DFT results

Crystal	Space group	System	experiment	Theory	Remark	Result
GaAlAsP	Pmm2, orthorhombic	3 + 3 superlattice	-	GLLB-SC	-	hole mass (harmonic mean over directions) 0.273 m_e
Zn2SeTe	P3m1	-	-	PET-OMat-S (machine-learned potential)	-	bulk modulus 47 GPa
Zr2MoWGe4Si4	Pmm2, orthorhombic	1 + 1 superlattice	-	PBE	-	energy of formation -0.24 eV per atom
TiMo2RuCN	Imm2, orthorhombic	1 + 1 superlattice	-	PBEsol	-	density of states within about 0.4 eV of the Fermi level 0.561 states/eV per atom
Fe2Co2NiPd	P3m1	1 + 1 superlattice	-	PET-OMat-S (machine-learned potential)	-	elastic constant C44 41.81 GPa
Ti4CoNiCu2	P4mm, tetragonal	1 + 1 superlattice	-	EAM (force field)	-	bulk modulus 115 GPa
HfGeSi2O8	Imm2, orthorhombic	1 + 1 superlattice	-	PBE	-	hole mass (harmonic mean over directions) 1.540 m_e
HfSSe	-	free-standing 2D crystal, two layers, parallel, S over Hf	-	PBE+D3(BJ)	doubtful	electron affinity 5.16 eV
Hf2SiGeO8	I-4, tetragonal	-	-	r2SCAN	-	mean electron mass 1.31 electron masses
Co2NiIrAl4	P4/mmm, tetragonal	1 + 1 superlattice	-	PBEsol	-	density of states within about 0.4 eV of the Fermi level 0.483 states/eV per atom; spin polarisation near the Fermi level 1.22 %
Al2LaSbO6	P4/mmm, tetragonal	2 + 2 superlattice	-	r2SCAN	-	density 6.428 g/cm³; mean distance to the nearest neighbour 2.027 Å; lattice constant a 3.759 Å; lattice constant c 15.02 Å; mean distance from La to its 12 nearest neighbours 2.667 Å; mean distance from Sb to its 12 nearest neighbours 2.646 Å
BiInSeTe2	-	free-standing 2D crystal	-	PBE+D3(BJ)	doubtful	ionization potential 5.44 eV
MnFe2Co	P-6m2, hexagonal	-	-	PET-OMat-S (machine-learned potential)	-	energy of formation 0.04 eV per atom
CdAs2	I4122, tetragonal	-	a = 7.954, c = 4.678 Å, density = 5.8 g/cm³ (tetragonal)	r2SCAN	-	lattice constant a 8.052 Å; lattice constant c 4.711 Å; density 5.703 g/cm³; mean distance to the nearest neighbour 2.537 Å; mean distance from Cd to its 4 nearest neighbours 2.724 Å
CuNbO3	R-3c, rhombohedral	-	-	LDA	doubtful	hole mass (harmonic mean over directions) 2.490 m_e
Mo2Ni2Cu2AlIr	Pmmm, orthorhombic	1 + 1 superlattice	-	PET-OMat-S (machine-learned potential)	-	shear modulus (Hill average) 67.54 GPa; Young's modulus (Hill average) 182.1 GPa; Poisson's ratio (Hill average) 0.348; longitudinal speed of sound in a polycrystal 5.308 km/s; transverse speed of sound in a polycrystal 2.564 km/s; elastic Debye temperature 362.6 K
Cd2TeSe	C2/m, monoclinic	-	-	PET-OMat-S (machine-learned potential)	-	energy of formation -0.38 eV per atom
LaYGe4	P6/mmm, hexagonal	1 + 1 superlattice	-	r2SCAN	-	density 6.319 g/cm³; mean distance to the nearest neighbour 2.773 Å; lattice constant a 4.386 Å; lattice constant c 8.176 Å; mean distance from La to its 12 nearest neighbours 3.314 Å; mean distance from Y to its 12 nearest neighbours 3.196 Å
Bi2S3	-	sheet, two layers, turned 180°, S over Bi	-	r2SCAN+D3(BJ)	-	binding energy of the two layers 0.294 J/m²
MgCdSi2As2P2	C2	1 + 1 superlattice	-	MACE-MPA-0 (machine-learned potential)	-	energy of formation -0.27 eV per atom
La4BiSbO4	P4/nmm, tetragonal	2 + 2 superlattice	-	MACE-MPA-0 (machine-learned potential)	-	volume 23.2 Å³ per atom
NaLiAl2S4	P3m1	1 + 1 superlattice	-	PBE	-	energy of formation -1.05 eV per atom
Bi2SeTe2	-	free-standing 2D crystal, two layers, parallel, Te over Se	-	PBE+D3(BJ)	-	binding energy of the two layers 0.230 J/m²
InTe	-	sheet, two layers, turned 180°, Te over In	-	LDA	-	ionization potential 5.19 eV